With hybrid DFT (HSE06), we obtain for Mo2Pt2Se7Te in P3m1 a calculated Eg of 0.00 eV. Calculations on monoclinic K2Ge2F4ICl in Pm with DD-PBE0 yield a calculated Eg of 5.55 eV. With DFT (r2SCAN), we obtain for A15 Zr3Au (-3% biaxial strain in the (110) plane, other dimensions held) a calculated Eg of 0.00 eV. As measured, unstrained Zr3Au (Pm-3n) has a band gap of 0 eV (a metal, no gap). With hybrid DFT (HSE06), we obtain for hexagonal Au in P6/mmm a calculated Eg of 0.00 eV. Experiment gives Au (Fm-3m) a band gap of 0 eV (a metal, no gap). Calculations on TaV3O8 in R-3 with DFT (r2SCAN) yield a calculated Eg of 0.00 eV. With OFR2, we obtain for tetragonal Zn4Ag3 in I4/mmm a calculated Eg of 0.00 eV. With DFT (r2SCAN), we obtain for orthorhombic Fe4PtNi in Cmmm (+0.8% biaxial strain in the (001) plane) a calculated Eg of 0.00 eV. Calculations on monoclinic Ba2GeTe4 in P21/m with mTASK yield a calculated Eg of 1.49 eV. Calculations on alpha-Ti in P63/mmc with HSEsol yield a calculated Eg of 0.00 eV. In experiments on it, the band gap is 0 eV (a metal, no gap). With DFT (r2SCAN), we obtain for tetragonal Cu2ZnSnS4 in I-4 (at 16 GPa) a calculated Eg of 0.99 eV. Calculations on cubic GdGaO3 in Pm-3m with hybrid DFT (HSE06) yield a calculated Eg of 4.04 eV. With DFT (r2SCAN), we obtain for cubic ScCd2Zn in Fm-3m (on the lattice of ScAu2Zn) a calculated Eg of 0.00 eV. Calculations on monoclinic Zr2CoNiSi2 in C2/m (-0.75% uniaxial strain along [100]) with DFT (PBEsol) yield a calculated Eg of 0.00 eV. Calculations on trigonal NiCu2In3 in P3m1 with BLYP yield a calculated Eg of 0.00 eV. Calculations on orthorhombic MoO3 in Cmcm with WC (remark: doubtful: the gap is so narrow that the bands may be crossed or inverted) yield a calculated Eg of 0.03 eV. Measurements on MoO3 (Pnma) find a band gap of 2.8 eV (powder, diffuse reflectance). With rev-vdW-DF2, we obtain for monoclinic Se2S in P21 a calculated Eg of 1.32 eV.